First-principles data

## NiKF2 in No. 123
r2SCAN meta-GGA results
largest atomic moment: 1.06 μB
magnetisation: 0.00 T
lead of parallel spins over the best other order: -49 meV per magnetic atom

## GaMnI in No. 164
r2SCAN+rVV10 results
calculated band gap: 0.00 eV

## CuGdKI5 in No. 15
r2SCAN+rVV10 results
energy of formation: -1.22 eV/atom

## Au3CsSbP in No. 160
HSE06 hybrid DFT results
energy of formation: -0.35 eV/atom

## MoUC2 in No. 62, pH: 7
a Pourbaix diagram (r2SCAN, with tabulated energies of ions and oxides) results
driving force to decompose in water at pH 7 and 0 V: 1.48 eV per atom
share of its atoms other than O and H that dissolve or leave as gas at pH 7 and 0 V: 50 %
volume of the solids with oxygen that it turns into at pH 7 and 0 V, over its own: 1.5

## LiFeF4 in P2/c
r2SCAN+U results
energy of formation: -2.79 eV/atom

## Lu3Co14Pd11 in P4/mmm
DFT (PBEsol) results
energy of formation: -0.31 eV/atom

## NiHfN2 in I41/amd
r2SCAN meta-GGA results
net moment: 0.00 μB/atom

## Mn5NiRhPd in Immm
r2SCAN meta-GGA results
largest atomic moment: 3.90 μB
magnetisation: 1.42 T
size of the spin polarisation at Fermi level: 12 %
lead of parallel spins over the best other order: -70 meV per magnetic atom

## TiNa3OF5 in No. 4
r2SCAN meta-GGA results
volume: 12.5 Å³/atom

## KMgP in P4/nmm
r2SCAN meta-GGA results
shear modulus: 22 GPa
Young's modulus: 54 GPa

## BeTa4B7 in No. 35
r2SCAN meta-GGA results
volume: 9.3 Å³/atom